First-principles data

According to GFN1-xTB (tight binding), ordered GaP0.5As0.5 (No. 166) has a mean atomic volume of 24.4 Å³ per atom.
At the BEEF-vdW level, SrMg2In2 (I4/mmm) shows a mean density of states in a window of roughly ±0.2 eV centred on E_F of 0.470 states/eV per atom.
At the DFT-r2SCAN level, BaMgHg2Al2 (No. 164) (remark: without LO-TO splitting) shows a maximum zone-center phonon frequency (no LO-TO splitting) of 252 1/cm.
According to optB88-vdW, WAl (No. 129) has a calculated energy gap of 0.00 eV.
At the DFT-r2SCAN level, ordered Sn0.5Ge0.2Si0.3 (No. 44) shows a longest Si–neighbour distance in the first coordination sphere of 2.607 Å.
According to DFT-PBEsol, Li2BeSnS4 (No. 82) has a mean atomic volume of 19.4 Å³ per atom.
At the CHGNet 0.3.0+D3(BJ) (machine-learned potential) level, Ba2WO5 (Pnma) (+2.4% uniaxial strain along [100]) shows a strain-induced change in total energy of 2.193 meV atom⁻¹ and a tension-positive uniaxial stress of 1.784 GPa.
At the DFT-r2SCAN level, Bi2Te2O7 (C2/m) (+2% uniaxial strain along [100]) shows a mean atomic volume of 16.9 Å³ per atom.
According to MACE-MPA-0 (machine-learned potential), CaMgPtGaO6 (R3) has a bulk modulus of 141 GPa.
According to DFT-HSE06, Mg2YCu2 (I4/mmm) (on the lattice of Mg2YPd2) has a calculated energy gap of 0.00 eV.
According to MACE-MPA-0 (machine-learned potential), Sr2Cu2CdO2Se2 (No. 139) has a frequency of the lowest Γ-point optical mode (negative values denote imaginary frequencies) of -36.15 1/cm.
According to DFT (LDA), RuNi2Al3 (P4/mmm) has a mean density of states in a window of roughly ±0.2 eV centred on E_F of 0.382 states/eV per atom.
According to DFT-HSE06, LaAlSeS (Pm) has an enthalpy of formation of -1.56 eV atom⁻¹.
At the HSE06+BSE level, MgCaS2 (No. 166) shows a binding energy of the first direct exciton of 0.447 eV and a n(589 nm) with excitonic effects of 2.456.
According to AM05, TiRu2 (No. 63) has a mean density of states in a window of roughly ±0.2 eV centred on E_F of 1.157 states/eV per atom.
At the r²SCAN-L level, Mg2AuCu (No. 225) shows an enthalpy of formation of -0.33 eV atom⁻¹.
According to BLYP, LaRuIrGa2 (No. 119) has an enthalpy of formation of -0.61 eV atom⁻¹.
At the OFR2 level, ordered ZrTe0.75Se1.25 (No. 8) shows a mean density of states in a window of roughly ±0.4 eV centred on E_F of 0.171 states/eV per atom.
At the r²SCAN+SOC level, Cr3MnGa2 (No. 99) shows a mean density of states in a window of roughly ±0.2 eV centred on E_F of 0.686 states/eV per atom.
According to MS-B86bl, TaVCu6Zn4 (I4/mmm) has a mean density of states in a window of roughly ±0.4 eV centred on E_F of 0.487 states/eV per atom.
According to DFT-PBEsol, Ta2Ag (P4/nmm) has a bulk modulus of 187 GPa.
According to SCAN, ordered Hf0.75Zr0.25N (No. 123) has a mean density of states in a window of roughly ±0.2 eV centred on E_F of 0.286 states/eV per atom.
According to PET-OMat-S (machine-learned potential), ordered In0.8Ga0.2Sb (No. 82) (remark: without LO-TO splitting) has a maximum zone-center phonon frequency (no LO-TO splitting) of 185 1/cm.
Measurements on CdTe (F-43m) find a highest zone-centre phonon of 141 cm⁻¹ (Raman scattering). According to DFT (LDA), wurtzite cadmium telluride (No. 186) (remark: without LO-TO splitting) has a maximum zone-center phonon frequency (no LO-TO splitting) of 154 1/cm.
At the DFT-PBEsol level, CaNiAgSi2 (F222) shows a mean density of states in a window of roughly ±0.4 eV centred on E_F of 0.518 states/eV per atom.
At the DFT-PBEsol level, BaSr2S3 (Immm) (remark: without LO-TO splitting) shows a maximum zone-center phonon frequency (no LO-TO splitting) of 220 1/cm.
At the SevenNet-l3i5 (machine-learned potential) level, Ba3La4O9 (No. 155) shows a Voigt–Reuss–Hill shear modulus of 32.54 GPa, an isotropic Young's modulus in the Voigt–Reuss–Hill (VRH) scheme of 86.66 GPa, a stiffness matrix element C11 of 143.2 GPa, a stiffness matrix element C12 of 74.50 GPa, a stiffness matrix element C13 of 48.00 GPa and a stiffness matrix element C33 of 146.0 GPa.
According to SevenNet-0+D3(BJ) (machine-learned potential), In2Bi2Se5 (No. 164) (under biaxial strain of -1.5% in the (0001) plane) (remark: without LO-TO splitting) has a maximum zone-center phonon frequency (no LO-TO splitting) of 164 1/cm.
At the MACE-MPA-0+D3(BJ) (machine-learned potential) level, 2H-tungsten disulfide (sheared by +2.25% between the [11-20] and [0001] axes) shows a strain-induced change in total energy of 0.443 meV atom⁻¹ and a σ_shear of 0.366 GPa.
According to DFT-PBEsol, Sc2S2Te (Immm) has a mean atomic volume of 24.1 Å³ per atom.
At the r²SCAN+SOC level, Cd5SnS4Se2 (No. 164) shows an enthalpy of formation of -0.65 eV atom⁻¹.
At the DFT-HSE06 level, Mg2HgZn3Te6 (No. 156) (in the Cd2HgZn3Te6 lattice) shows a calculated minimum direct band gap of 1.361 eV.